crystal & symmetry & case & functional & remark & result & experiment \\
\hline
CdMgSn2O6 & No. 146 & - & DFT-PBE & - & lowest optical-branch frequency at the BZ center (negative for an imaginary mode) 109.6 1/cm & - \\
Sn2GeSe3 & No. 164 & ε_biax = -2.25% in the (0001) plane, all other strains zero & DFT-HSE06 & doubtful: the step to a band edge, which was taken from another method's bands, may not hold here & computed VBM–CBM gap 0.00 eV & - \\
HfCu & No. 8 & - & PET-OMAD-S (machine-learned potential) & - & formation energy from the elements -0.14 eV atom⁻¹ & - \\
CoCr2O5 & No. 4 & - & PBE+U & - & average volume per atom 11.7 Å³/atom & - \\
CoAl2 & I4/mmm & - & DFT-PBE & - & formation energy from the elements -0.42 eV atom⁻¹ & - \\
ZrTi2NbN4 & No. 65 & - & DFT-PBEsol & - & a 6.150 Å; length of lattice vector b 8.686 Å; unit-cell edge length c 3.078 Å; ρ_calc 6.783 g cm⁻³; mean nearest-neighbour distance 2.163 Å & - \\
zinc-blende boron nitride & - & - & DFT-PBEsol & - & average ε∞ 4.632; polarization-averaged long-wavelength refractive index 2.152; optical anisotropy Δn (ne − no) 0.000 & electronic permittivity = 4.5 (zincblende), refractive index = 2.12 (cubic); BN (hexagonal layered (hBN), P63/mmc): size of the birefringence = 0.9 (single crystal, at 250 nm, optically negative, imaging spectroscopic ellipsometry) \\
VSi & No. 38 & uniaxial strain ε = -1% along [001] & DFT-PBE & - & average volume per atom 13.2 Å³/atom & - \\
nickel phosphorus trisulfide (NiPS3) & - & two-dimensional (2D) nanosheet, both in-plane lattice constants changed by +1.5% & DFT (LDA) & doubtful & lowest optical-branch frequency at the BZ center (negative for an imaginary mode) 122.3 1/cm & - \\
ordered GaP0.25As0.75 & No. 156 & under an applied pressure of 1.5 GPa & GW (G0W0@PBE) & - & computed smallest direct gap 1.294 eV & GaP0.25As0.75 (alloy, F-43m): band gap = 1.72 eV (film, photoluminescence) \\
ZrO2 & P42/nmc & - & PET-OMat-S+D3(BJ) (machine-learned potential) & - & average volume per atom 11.3 Å³/atom & volume = 11.13 Å³/atom (diffraction) \\
Li4SbVO6 & C2 & - & MACE-MPA-0 (machine-learned potential) & - & incompressibility 92 GPa & - \\
YScAl2As4 & R-3m & - & DFT-PBEsol & - & electronic DOS in a window of about ±0.4 eV centered on the Fermi energy 0.283 states/eV per atom & - \\
KInHf2Se6 & No. 38 & under an applied pressure of 4 GPa & PET-OMat-S (machine-learned potential) & - & average volume per atom 27.2 Å³/atom & - \\
BiPN2Cl4 & Cm & - & DFT (LDA) & - & computed VBM–CBM gap 0.82 eV & - \\
NiTa2S4 & - & two-dimensional (2D) nanosheet & DFT-PBEsol & - & electronic DOS in a window of about ±0.2 eV centered on the Fermi energy 0.534 states/eV per atom & - \\
anti-CdI2-type tantalum hemicarbide & - & - & DFT-r2SCAN & - & lowest optical-branch frequency at the BZ center (negative for an imaginary mode) 123.8 1/cm & - \\
VWO5 & No. 38 & - & DFT-PBEsol & - & electronic DOS in a window of about ±0.2 eV centered on the Fermi energy 0.389 states/eV per atom; near-EF spin polarization 66.10 %; maximum local spin moment 0.523 Bohr magnetons & - \\
KBe2BO3F2 & No. 155 & - & DFT-r2SCAN & - & electron band mass 0.58 m_0 & - \\
GeSi2O6 & No. 5 & - & PBE+SOC & - & average volume per atom 13.6 Å³/atom & - \\
Ti2S2SeTe & No. 156 & cell parameters taken from Sn2S2SeTe & DFT (LDA) & - & computed VBM–CBM gap 0.00 eV & - \\
CdH2O2 & No. 164 & uniaxial strain ε = +4.5% along [11-20] & r2SCAN+rVV10 & - & computed VBM–CBM gap 2.07 eV & CdH2O2 (P-3m1): band gap = 4.45 eV (nanostructure, 40 nm, optical absorption) \\
MnSb2VO6 & No. 15 & - & DFT-r2SCAN & - & magnetization M 0.60 μ_B/atom & - \\
LaScY2O6 & No. 146 & - & SevenNet-0+D3(BJ) (machine-learned potential) & - & incompressibility 139 GPa & - \\